Calculated properties

According to r²SCAN, a sheet of Mg1 P2 S6 Ti1 in #5 (2 layers) (remark: not the ground state) has a calculated bandgap of 0.3 eV.

According to HSE, a bronze-phase titanium dioxide(100) slab (11.7 Å film) has a calculated bandgap of 4.3 eV. When TiO2 (TiO2 (B), C2/m) is measured, the band gap is 3.0 eV (n-type).

At the HSE level, a sheet of platinum disulfide in #164 (1 layer) shows a calculated bandgap of 2.7 eV. In the lab, PtS2 (1T layered, P-3m1) shows a band gap of 1.03 eV (few layers, film, 3.8 nm, 77 K, STS).

According to r2SCAN+SOC, an Ag1 Mo1(010) slab in #11 (10.2 Å film) has a calculated bandgap of 0.0 eV.

According to GGA-PBE, the (11-20) surface of SnGe4C in P3m1 (3.9 Å film) has a calculated bandgap of 0.3 eV.

At the revPBE level, a zinc blende cadmium selenide(110) slab in #216 (11.0 Å film) shows a calculated bandgap of 1.3 eV. Measurements on bulk CdSe (zincblende, F-43m) find a band gap of 1.7 eV (300 K).

According to GGA-PBE, Hf2TiGeO8 in P2 has a calculated bandgap of 3.0 eV.

According to LDA, Al3 In1 P2 Sb2 in #42 has a calculated bandgap of 0.5 eV.

According to PBEsol+D3, a gallium(III) telluride(010) slab in #9 (19.3 Å film) has a calculated bandgap of 0.6 eV. Experimentally, bulk Ga2Te3 (F-43m) has a band gap of 1.1 eV (298 K).

According to RPBE+U, a sheet of Br3 Cl2 Cr2 I1 has a calculated bandgap of 1.8 eV.

At the HSE06@PBE level, the (11-20) surface of In2AlSb3 in P3m1 (6.8 Å film) shows a calculated bandgap of 0.6 eV.

At the PBE0@PBE level, boron nitride in #187 shows a calculated bandgap of 6.4 eV. Experiment gives it an optical gap of 6.04 eV (deep-UV cryogenic micro-photoluminescence of the exciton).

At the LDA level, Ge1 Hf1 O8 Sn2 in #119 shows a calculated bandgap of 0.5 eV.

According to GGA-PBE, Ba3 O12 Sn4 Sr1 in #229 (remark: doubtful: the gap is so narrow that the bands may be crossed or inverted) has a calculated bandgap of 0.0 eV.

At the r2SCAN+D3(BJ)-ATM level, rhombohedral vanadium sesquioxide shows a calculated bandgap of 0.0 eV. Measurements on V2O3 (phase not stated) find a band gap of 0.6 eV (approximate, insulating phase below about 150 K).

At the HSE06+D3(BJ)-ATM level, a sheet of tin monoxide in #31 (2 layers) shows a calculated bandgap of 2.8 eV. Experiment gives SnO (P4/nmm) an optical gap of 4.2 eV (nanostructure, 1 layer, electron energy-loss onset).

According to LDA, the (100) surface of Mo3Ag2 in C2/m (6.8 Å film) has a calculated bandgap of 0.0 eV.

According to LDA, a hcp cadmium(10-11) slab (9.5 Å film) has a calculated bandgap of 0.0 eV. In the lab, bulk Cd (P63/mmc) shows a band gap of 0 eV (a metal, no gap).

At the HSE level, gray arsenic shows a calculated bandgap of 0.0 eV. Measurements on As (grey amorphous) find a band gap of 1.2 eV (300 K).

According to vdW-DF-C09, the (001) surface of orthorhombic-I HfO2 in Pbca (15.1 Å film) has a calculated bandgap of 3.3 eV. When bulk HfO2 (phase not stated) is measured, the band gap is 5.55 eV.

According to GGA-PBE, Ga3 Pd7 in #12 has a calculated bandgap of 0.0 eV.

At the LDA level, Cd4 La1 Na1 P4 in #10 shows a calculated bandgap of 0.7 eV.

At the HSE06@PBE level, an In1 K1 S2(11-20) slab in #166 (5.8 Å film) shows a calculated bandgap of 2.7 eV.

According to GGA-PBEsol, CuPt-ordered AlGaAs2 has a calculated bandgap of 0.8 eV.